Simulation summary

| compound | space group | case | method | remark | theoretical band gap [eV] | experiment |
|---|---|---|---|---|---|---|
| 2H-tungsten(IV) sulfide | P6_3/mmc | - | LC-ωPBE | - | 5.39 | band gap 1.4 eV (layered van der Waals crystal, 300 K, ionic liquid-gated ambipolar transistor transfer curves) |
| In2Al2NSb3 | Pmm2 | - | HSE06 | - | 0.00 | - |
| Sc6Lu2InS3 | C2/m | - | HSE06 | - | 0.00 | - |
| strontium monoxide (SrO) | P6_3/mmc | at the lattice parameters of BaO | HSE06 | - | 3.40 | unstrained SrO (Fm-3m): band gap 5.8 eV |
| Ti2N2O | I4/mmm | at the lattice parameters of Zr2N2O | OFR2 | - | 0.91 | - |
| ScAgTe2 | P-42_1m | - | PBEsol | - | 0.43 | - |
| Zr8CN | Fm-3m | - | HSE06 | - | 0.00 | - |
| Tl2H2I3Br | Fmm2 | - | LDA | - | 1.78 | - |
| B20 cobalt monosilicide | P2_13 | +1.5% axial strain in the [111] direction | r2SCAN | - | 0.00 | - |
| Rb2LiTeH | P4/mmm | - | HSE12s | - | 1.32 | - |
| ordered CdS0.2Te0.8 | R3m | +0.8% axial strain in the [1-100] direction | MN12-SX | - | 1.02 | - |
| MgRuGa | Cmcm | - | WC | - | 0.00 | - |
| CsLi2Cl3 | Immm | - | HSE06 | - | 6.66 | - |
| CaC2N2Se2 | C2/c | - | DD-RSH-CAM | - | 5.23 | - |
| Mg4InGaBi2N8 | Pm | - | mBEEF | - | 0.77 | - |
| BaZrAsPO8 | Cm | -2.4% biaxial strain in the (001) plane, other dimensions held | HSE06 | - | 6.03 | - |
| TeSO6 | R-3 | on the lattice of TeSeO6 | TASK | - | 1.50 | - |
| magnesium silicon nitride (MgSiN2) | P3m1 | at the lattice parameters of MgGeN2 | HSE06 | - | 2.35 | unstrained MgSiN2 (Pna21): band gap 5.6 eV (X-ray emission and absorption) |
| ordered Ga0.25Al0.75Sb0.25As0.75 | P3m1 | - | HISS+SOC | - | 0.81 | - |
| ThSiSe | I4/mmm | shear strain of +1.5% between the [110] and [001] directions | PBEsol | - | 0.00 | - |
| Ca2Al2Se5 | P-3m1 | - | HSE06+D3 | - | 1.71 | - |
| BaVO2H | P4/mmm | - | HSE06 | doubtful | 1.27 | - |
| ordered MgMnSi0.75Ge0.25 | I4mm | +1% axial strain in the [110] direction | HISS | not the ground state | 0.00 | - |
| ordered InP0.75Sb0.25 | R3m | at the lattice parameters of In4As3Sb | AM05 | - | 0.00 | - |
| PbGeTe3 | P-31m | - | LDA | - | 0.00 | - |
| Co2SbAsSe2 | P2_1 | at the lattice parameters of Co2SbAsS2 | HSE06 | - | 1.26 | - |
| Zr4TiGa | P4/mmm | - | WC | - | 0.00 | - |
| SrPtP | P-6m2 | - | HSE06 | - | 0.00 | - |
| Ta2Sn2S7Se | P3m1 | - | rev-vdW-DF2 | - | 0.00 | - |
| SrMoF6 | P312 | - | HSE06 | - | 2.28 | - |
| ordered Mg0.5Hg0.5Te | P-4m2 | -1% (001) biaxial strain | B3LYP+SOC | - | 1.24 | - |
| strontium titanium trioxide (SrTiO3) | R-3 | (10-10) biaxial strain, ε_∥ = +3%, ε_⊥ = 0 | optB88-vdW+U | - | 3.89 | unstrained SrTiO3 (Pm-3m): band gap 3.2 eV (298 K) |